AlO3Y (space group Pnma); r2SCANh; high-frequency relative permittivity: 3.71; vs experimental value: electronic permittivity = 3.7 (orthorhombic distorted perovskite (Pbnm), single crystal, along c, 300 K, spectroscopic ellipsometry)
CaCuP2O7 (space group P21/c); revPBE+D3; high-frequency relative permittivity: 3.57
β-CdP2 (space group P4_32_12); HSE06; high-frequency relative permittivity: 8.15; vs experimental value: CdP2 (tetragonal): electronic permittivity = 8.1 (single crystal, in the basal plane, 300 K, infrared reflectivity oscillator fit)
FeHoO3 (space group Pnma); revPBE+D3; high-frequency relative permittivity: 11.3
Li2TiGeO5 (space group P4/nmm); LDA; high-frequency relative permittivity: 3.85
CdTe; GGA-PBE; high-frequency relative permittivity: 9.05; vs experimental value: electronic permittivity = 7.2 (zincblende, 300 K)
orthorhombic CuGeO3; B3LYP; high-frequency relative permittivity: 3.15; vs experimental value: electronic permittivity = 3.5 (along x, axis labelled x in source)
CaF2 (space group Fm-3m); B3LYP; high-frequency relative permittivity: 2.10; vs experimental value: electronic permittivity = 2.05 (fluorite, 300 K, FT-IR reflectivity and transmittance with Lorentz fit)
BaNd2O5Zn (space group I4/mcm); GGA-PBEsol; high-frequency relative permittivity: 4.89
Ba2NbO6Tb (space group I4/m); B3LYP; high-frequency relative permittivity: 4.19
cristobalite-type BO4P, geometry optimized with r2SCAN; r2SCAN with independent particles and G0W0's gap; high-frequency relative permittivity: 2.34; vs experimental value: electronic permittivity = 2.7 (tetragonal I-4, single crystal, in the basal plane, 300 K, FTIR reflectivity)
BaF4Ni (space group Cmc2_1); PBE+D3; high-frequency relative permittivity: 3.05
santarosaite (B2CuO4), geometry optimized with r2SCAN; r2SCAN with independent particles and HSE06's gap; high-frequency relative permittivity: 3.12
AlCa2O6Ta (space group P2_1/c); HSEsol; high-frequency relative permittivity: 3.84
stibnite S3Sb2 (space group Pnma); BLYP (remark: it relaxed far from the starting structure); high-frequency relative permittivity: 7.49; vs experimental value: electronic permittivity = 9.5 (along c, 320 K, infrared reflectance)
zinc-blende SZn; GGA-PBEsol; high-frequency relative permittivity: 6.09; vs experimental value: electronic permittivity = 5.14 (zincblende)